Computed values

Calculations on B1 Bi1 O4 (I-4) with DFT (PBEsol) yield an εs of 12.6.
Calculations on rock salt titanium nitride (Fm-3m) (uniaxially strained by +2% along [001], zero transverse strain) with rSCAN yield a density of electronic states g(E) within roughly 0.2 eV on either side of the Fermi level of 0.418 states/eV per atom, an average electron speed at the Fermi level of 7.148 10⁵ m/s, an elastic strain energy of 6.729 meV atom⁻¹ and a uniaxial tensile stress (negative in compression) of 11.39 GPa.
Experiment gives Au (Fm-3m) a volume of 16.96 Å³/atom (diffraction). With DFT (PBEsol), we obtain for gold (Au) (I4/mmm) a volume per atom of 17.1 Å³/atom.
With PET-OMat-S (machine-learned potential), we obtain for a two-dimensional (2D) nanosheet of In2 S1 Te2 a formation energy from the elements of -0.27 eV per atom.